{"compound": "cubic Laves phase SrPd2", "space_group": "Fd-3m, #227", "method": "DFT-PBEsol", "remark": "without LO-TO splitting", "top zone-centre optical mode [cm⁻¹]": 227}
{"compound": "Cs2TeI6", "space_group": "Fm-3m", "system": "at 2 GPa", "method": "MACE-MPA-0 (machine-learned potential)", "remark": "without LO-TO splitting", "top zone-centre optical mode [cm⁻¹]": 152}
{"compound": "cubic ZnSe", "system": "+1% (111) biaxial strain", "method": "Stillinger-Weber (force field)", "remark": "without LO-TO splitting", "top zone-centre optical mode [cm⁻¹]": 334, "lab value": "unstrained ZnSe (zinc blende, F-43m): highest zone-centre phonon 205 cm⁻¹ (powder, 300 K, Raman scattering)"}
{"compound": "NaSnN", "space_group": "P63mc", "method": "DFT-PBEsol", "remark": "without LO-TO splitting", "top zone-centre optical mode [cm⁻¹]": 522}
{"compound": "InAlSb2", "space_group": "P3m1, #156", "method": "DFT-PBEsol", "remark": "without LO-TO splitting", "top zone-centre optical mode [cm⁻¹]": 305}
{"compound": "alpha-Zr", "space_group": "P6_3/mmc, #194", "method": "PET-OMAD-S (machine-learned potential)", "remark": "without LO-TO splitting", "top zone-centre optical mode [cm⁻¹]": 161}
{"compound": "zincblende BeS", "space_group": "F-43m, #216", "system": "pressure: 6 GPa", "method": "DFT-PBEsol", "remark": "without LO-TO splitting", "top zone-centre optical mode [cm⁻¹]": 624}
{"compound": "L10 AuCu", "space_group": "P4/mmm, #123", "method": "DFT-PBEsol", "remark": "without LO-TO splitting", "top zone-centre optical mode [cm⁻¹]": 207}
{"compound": "B2 ZnY", "space_group": "Pm-3m", "method": "DFT-PBEsol", "remark": "without LO-TO splitting", "top zone-centre optical mode [cm⁻¹]": 148}
{"compound": "perovskite KZnF3", "space_group": "Pm-3m", "method": "DFT-PBEsol", "remark": "without LO-TO splitting", "top zone-centre optical mode [cm⁻¹]": 423, "lab value": "highest zone-centre phonon 440 cm⁻¹ (cubic perovskite, highest of three infrared-active f1u modes, infrared absorption)"}
{"compound": "L12 ScAl3", "system": "pressure: 15 GPa", "method": "DFT-PBEsol", "remark": "without LO-TO splitting", "top zone-centre optical mode [cm⁻¹]": 409}
{"compound": "KLiTe", "space_group": "P4/nmm, #129", "method": "DFT-PBEsol", "remark": "without LO-TO splitting", "top zone-centre optical mode [cm⁻¹]": 334}
{"compound": "TlSbTe2", "space_group": "R-3m, #166", "method": "PET-OMAD-S (machine-learned potential)", "remark": "without LO-TO splitting", "top zone-centre optical mode [cm⁻¹]": 136}
{"compound": "RuMo", "space_group": "P-3m1", "method": "DFT-PBEsol", "remark": "without LO-TO splitting", "top zone-centre optical mode [cm⁻¹]": 237}
{"compound": "α-Ti", "space_group": "P63/mmc", "system": "at 12 GPa", "method": "DFT (r2SCAN)", "remark": "without LO-TO splitting", "top zone-centre optical mode [cm⁻¹]": 226}
{"compound": "wurtzite ZnS", "space_group": "P63mc", "method": "PET-OMat-S (machine-learned potential)", "remark": "without LO-TO splitting", "top zone-centre optical mode [cm⁻¹]": 323, "lab value": "ZnS (F-43m): highest zone-centre phonon 278 cm⁻¹ (at 16 K, by Raman scattering)"}